Computed values

DFT-PBE gives Zn2MgO3 (space group #156) (-4.5% biaxial (10-10) strain at constant perpendicular cell length) an avg. NN distance r_NN of 1.936 Å, a shortest Zn nearest-neighbour distance of 1.939 Å and a maximum first-shell Zn–neighbour separation r_max of 1.971 Å.
rSCAN gives Ti2PbBaO6 (space group #123) a formation enthalpy of -3.01 eV/atom.
PET-OMAD-S (machine-learned potential) predicts that Tl (space group #194) (+1% (0001) biaxial strain) (remark: without LO-TO splitting) has a highest optical phonon frequency at Γ of 81 1/cm.
DFT-PBEsol gives Li7NbO6 (space group R3) (-2% biaxial strain in the (0001) plane) an electron effective mass m* of 2.35 m₀.
DFT-PBEsol predicts that La2RuAlO6 (space group P4/mmm) has a mass per unit volume of 7.319 g/cm^3, an avg. NN distance r_NN of 2.045 Å, a lattice constant a of 5.473 Å, a unit-cell parameter c of 3.801 Å and an average distance from the Ru site to its 6 nearest neighbors of 1.971 Å.
SevenNet-0 (machine-learned potential) predicts that HgCu4Zr4Ge (space group #65) (remark: without LO-TO splitting) has a highest optical phonon frequency at Γ of 245 1/cm.
optB86b-vdW predicts that a sheet of SnGeBi4Te8 has a computed direct gap E_g,dir of 0.528 eV.
MACE-MPA-0+D3(BJ) (machine-learned potential) gives PbZnSSe (space group P3m1) (+0.75% uniaxial strain along [1-100]) a mean atomic volume of 25.3 Å³ per atom.
SevenNet-0 (machine-learned potential) predicts that ZnAuMn6N2 (space group #123) has a formation enthalpy of -0.23 eV/atom.
DFT-PBE predicts that ZnCo3F8 (space group #10) (+1.5% [010] uniaxial strain) has a maximum first-shell F–neighbour separation r_max of 2.100 Å and an average transverse strain of -0.598 %.
PET-OMat-S (machine-learned potential) predicts that CoB (space group #62) has a mean atomic volume of 7.8 Å³ per atom. In the lab, CoB (Pnma) shows a volume of 7.86 Å³/atom (diffraction).
revPBE gives tetragonal TiBaO3 (space group #99) a computed direct gap E_g,dir of 2.395 eV. In the lab, TiBaO3 (P4mm) shows a smallest direct gap of 3.05 eV (298 K, optical absorption).
SevenNet-l3i5 (machine-learned potential) gives SnS2O6 (space group Pa-3) a mean atomic volume of 15.4 Å³ per atom.
PET-OMat-S (machine-learned potential) gives a sheet of NbPtS4 (+4.8% biaxial strain in its plane) a strain energy E_s of 32.40 meV per atom and an avg. in-plane σ_2D (tension > 0) of 2.926 N/m.
AM05 gives Hf5N5O2 (space group #12) a mean atomic volume of 11.4 Å³ per atom.
SevenNet-0 (machine-learned potential) predicts that CuNaO (space group #139) has a mean atomic volume of 15.5 Å³ per atom. When CuNaO (I4/mmm) is measured, the volume is 15.27 Å³/atom (diffraction).
DFT-PBE gives ZrC2 (space group I41/amd) (on the lattice of ZrO2) a DOS within ~0.2 eV of E_F of 0.498 states/eV per atom.
DFT-PBEsol predicts that MoW3O12 (space group #107) (-1.6% [110] uniaxial strain) has a mean atomic volume of 13.9 Å³ per atom.
DFT (r2SCAN) gives LuTaO4 (space group P-4m2) (remark: doubtful) an electron effective mass m* of 0.72 m₀.
DFT-PBE predicts that Mg3SSe2 (space group #156) (-0.5% [11-20] uniaxial strain) has a static k value of 7.1.
DFT (r2SCAN) gives Cd4Si3GeN8 (space group #1) (using the Zn4Si3GeN8 cell parameters) a computed direct gap E_g,dir of 3.002 eV.
GW (G₀W₀@PBE) predicts that AlInAsSb (space group #160) has a computed bandgap energy of 0.66 eV.
DFT-PBE gives GdCo2GeSi (space group I4mm) a formation enthalpy of -0.71 eV/atom.
DFT-PBE gives BiLiO3 (space group #167) (remark: doubtful) a hole conductivity effective mass (directional harmonic mean) of 0.553 m₀.